| Formula | Symmetry | Case | Functional | Remark | Result | measured |
|---|---|---|---|---|---|---|
| PtIn4 | Pm-3m | on the lattice of CoIn4 | DFT (PBEsol) | - | mean density of states in a window of roughly ±0.2 eV centred on EF 0.434 states/eV per atom | - |
| Mg2Y3Zn | #164 | - | optB86b-vdW | - | mean density of states in a window of roughly ±0.2 eV centred on EF 1.183 states/eV per atom | - |
| Ba2SrMn2O8 | #166 | - | r2SCAN+rVV10 | doubtful | directionally averaged hole effective mass (harmonic mean) 4.628 m_e | - |
| Cs2KOBr | P4/mmm | - | DFT (r2SCAN) | - | calculated smallest direct gap 0.764 eV | - |
| MgZn5GeO8 | #71 | - | DFT (r2SCAN) | - | static relative permittivity 15.2 | - |
| CaAgBi | #186 | - | DFT (r2SCAN) | doubtful: the gap is so narrow that the bands may be crossed or inverted | calculated energy gap 0.08 eV | - |
| Ba3Sc2Cu2O5S2 | #139 | uniaxially strained by -0.75% along [001] | DFT (PBEsol) | - | calculated smallest direct gap 1.602 eV | unstrained Ba3Sc2Cu2O5S2 (I4/mmm): band gap 3.27 eV (powder, diffuse reflectance) |
| MgPt5 | Cmmm | +0.75% uniaxial strain along [100] | DFT (PBEsol) | without LO-TO splitting | ω_max(Γ) 297 1/cm | - |